{"compound": "IrBO3", "space_group": "R-3c", "method": "r2SCAN", "E_onset (α = 10 μm⁻¹) [eV]": 2.283, "reflectivity at 589 nm [%]": 24.74, "refractive index at 589 nm": 2.973, "imaginary part of the refractive index at 589 nm": 0.131, "refractive index at 193 nm": 2.818}
{"compound": "Ag2InF5", "space_group": "Cmcm", "method": "N12", "electron band mass [m0]": 0.53}
{"compound": "C38H52N2Se2", "space_group": "P-1", "method": "rVV10", "theoretical smallest direct gap [eV]": 1.549}
{"compound": "orthorhombic B4VW", "space_group": "Pmmm, No. 47", "method": "PET-MAD-S 1.6 (machine-learned potential)", "volume [Å³ per atom]": 8.2}
{"compound": "rhombohedral F6PbSr", "space_group": "R-3, No. 148", "method": "r2SCAN", "electron band mass [m0]": 0.72}
{"compound": "hexagonal Co3Ge2Pt", "space_group": "P-6m2, No. 187", "method": "PET-OMat-S (machine-learned potential)", "heat of formation [eV atom⁻¹]": -0.06}
{"compound": "trigonal IrO6PdSr", "space_group": "P312, No. 149", "method": "PET-OMat-S (machine-learned potential)", "bulk modulus B0 [GPa]": 89}
{"compound": "Pt2F5", "space_group": "C2/c", "method": "PBEsol", "remark": "doubtful", "electronic density of states near the Fermi level (within about 0.4 eV) [states/eV per atom]": 0.619}
{"compound": "rhombohedral Ga2Mg3O6", "space_group": "R3m, No. 160", "method": "PBEsol", "volume [Å³ per atom]": 11.1}
{"compound": "rhombohedral HNaO", "space_group": "R3m, No. 160", "method": "PBEsol", "volume [Å³ per atom]": 10.0, "experimental value": "HNaO (P21/m): volume = 10.98 Å³/atom (diffraction)"}
{"compound": "monoclinic Ge2NbSi2W", "space_group": "C2/m, No. 12", "method": "PBEsol", "heat of formation [eV atom⁻¹]": -0.36}
{"compound": "triclinic C10H12P2O8S2", "space_group": "P-1, No. 2", "method": "HISS", "theoretical smallest direct gap [eV]": 4.547}